PBE+D3(BJ) predicts that monoclinic ordered WSe0.25S1.75 [Cm, monoclinic] has a calculated band gap of 0.88 eV. PBEsol gives orthorhombic Cu2 O3 Sr1 [Cmmm, orthorhombic] (-2.4% (010) biaxial strain) a calculated band gap of 0.00 eV. HSE06@PBE predicts that CsLi3S2 [P-3m1] (-1% biaxial strain in the (0001) plane) has a calculated band gap of 3.59 eV. GW (G0W0@PBEsol) gives tetragonal Bi1 O2 Te1 Y1 [I4mm, tetragonal] (+2.4% uniaxial strain parallel to [100]) a calculated band gap of 1.25 eV. SCAN predicts that tetragonal Cd1 Ge1 S2 [I4/mcm, tetragonal] (+2.25% uniaxial strain parallel to [001]) has a calculated band gap of 0.00 eV. r2SCAN predicts that orthorhombic Al1 H3 [Pnnm, orthorhombic] (-4.5% (010) biaxial strain) has a calculated band gap of 3.87 eV. When unstrained Al1 H3 (R-3c) is measured, the optical gap is 3.72 eV (powder, UV-vis diffuse reflectance absorption edge). HSE06@PBE gives rhombohedral C1 Ca1 N1 P1 [R3m, rhombohedral] a calculated band gap of 2.32 eV. GW (G0W0@PBE) gives orthorhombic Ba1 O6 Sn1 Sr1 Ti1 [Pmm2, orthorhombic] a calculated band gap of 4.57 eV.